Compound & Symmetry & Case & experimental value & Theory & Remark & Result \\
\hline
tetragonal ordered BeSe$_{0.4}$Te$_{0.6}$ & I$\bar{4}$m2 & - & - & DFT-r2SCAN & - & minimum optical phonon frequency ω$_{min}$ at the Γ point (imaginary modes negative) 71.47 cm^-1; average κ$_{L}$ at room temperature 36.16 W/m-K; κ$_{lat}$ ⊥ c at room temperature 43.23 W/m-K; isotropic average of the lattice thermal conductivity tensor at room temperature in the absence of isotopic disorder 49.89 W/m-K \\
orthorhombic Pb$_{3}$GeO & Imma & - & - & DFT-r2SCAN & - & V/N 24.3 A^3/atom \\
orthorhombic TiMoCu$_{2}$ & Imm2 & - & - & BEEF-vdW & - & formation energy from the elements 0.18 eV per atom \\
ZnAg2TiS4 & I-4 & - & - & DFT-r2SCAN & - & ε(0) 11.2 \\
MnRhPtAl & F-43m & - & - & PET-OMat-S (machine-learned potential) & - & formation energy from the elements -0.72 eV per atom \\
alpha-VIr & Cmmm & - & - & revTPSS & doubtful: the average over energy may be far from the value at the Fermi level itself, and can even change the other way & electronic density of states near the Fermi level (within about 0.2 eV) 0.607 states/eV per atom \\
rhombohedral SnSc$_{2}$Te$_{4}$ & R$\bar{3}$m & - & - & DFT-HSE06 & - & calculated E$_{g}$^dir 1.267 eV \\
delta′-dititanium nitride & - & (100)-plane biaxial strain: -3% & - & PET-OMAD-S (machine-learned potential) & - & strain energy 23.45 meV atom⁻¹; mean in-plane normal stress in the tension-positive convention -10.71 GPa \\
monoclinic ordered Sr$_{1.75}$Ca$_{0.25}$As & C2/m & - & - & PET-OMat-S (machine-learned potential) & - & S-wave velocity of the polycrystalline material 2.350 km s⁻¹; Θ$_{D}$ (elastic) 240.7 K \\
monoclinic BaSrHfPtO$_{6}$ & Cm & - & - & r2SCAN+D3(BJ)-ATM & - & average ε$_{∞}$ 5.219; long-wavelength index of refraction (isotropic average) 2.284 \\
trigonal RbPdO$_{6}$Br & P312 & constrained to the CsPdO$_{6}$Br lattice & - & evGW0@PBEsol & - & calculated VBM–CBM gap 3.44 eV \\
hexagonal KAs$_{4}$O$_{6}$Br & P6/mmm & - & - & DFT-PBEsol & - & bulk modulus B$_{0}$ 39 GPa \\
tetragonal HfZrIn & P4/nmm & - & - & DFT-r2SCAN & - & electronic density of states near the Fermi level (within about 0.2 eV) 0.828 states/eV per atom \\
CuO & P42/mmc & - & CuO (C2/c): volume = 10.13 Å³/atom (diffraction) & DFT-HSE06 & - & V/N 10.9 A^3/atom \\
NaSbOCl4 & C2/m & - & - & DFT (LDA) & without LO-TO splitting & top zone-centre optical mode 767 cm^-1 \\
β-GaS & P63/mmc & - & highest zone-centre phonon = 357.6 cm⁻¹ (β, 298 K, A1g mode, Raman) & DFT (LDA) & without LO-TO splitting & top zone-centre optical mode 366 cm^-1 \\
tetragonal ZrTaSi & I4/mmm & +4.5% shear deformation between [001] and [100] & - & DFT-PBEsol & - & calculated VBM–CBM gap 0.00 eV \\
tetragonal ordered Ge$_{0.25}$Si$_{0.75}$ & I$\bar{4}$2d & +3% axial strain along [100] at fixed cross-section & - & DFT-HSE06 & - & calculated VBM–CBM gap 0.98 eV \\
tetragonal LaNiZnGa$_{2}$ & I$\bar{4}$m2 & - & - & DFT-PBEsol & - & electronic density of states near the Fermi level (within about 0.2 eV) 0.777 states/eV per atom \\
tetragonal HfIrGe$_{2}$ & P4/nmm & - & - & DFT-r2SCAN & - & V/N 17.0 A^3/atom \\
tetragonal Li$_{2}$CuSbS$_{4}$ & I$\bar{4}$ & - & - & RPA@r2SCAN & - & formation energy from the elements -0.84 eV per atom \\
rhombohedral Zr$_{2}$GaC & R$\bar{3}$m & - & - & DFT-PBEsol & - & electronic density of states near the Fermi level (within about 0.2 eV) 0.347 states/eV per atom; Fermi-surface average of v$_{F}$ 5.054 10⁵ m/s; G$_{Hill}$ 82.90 GPa; E$_{VRH}$ 206.6 GPa; elastic constant C$_{11}$ 287.4 GPa; elastic constant C$_{12}$ 68.35 GPa \\
orthorhombic Ba$_{2}$CuO$_{3}$ & Immm & uniaxial [001] strain of -0.5% & - & DFT-PBEsol & - & V/N 16.5 A^3/atom \\
orthorhombic Fe$_{2}$CoSn$_{3}$ & Cmmm & - & - & SevenNet-0 (machine-learned potential) & - & minimum optical phonon frequency ω$_{min}$ at the Γ point (imaginary modes negative) 53.88 cm^-1 \\